GGA-PBEsol predicts that BaPbHgO2Br2 (Cm) has a V/N of 24.2 Å³ per atom.
rev-vdW-DF2 predicts that antifluorite lithium telluride (-1% isotropic strain within the (001) plane) has a V/N of 22.4 Å³ per atom. In the lab, unstrained Li2Te (Fm-3m) shows a volume of 22.93 Å³/atom (diffraction).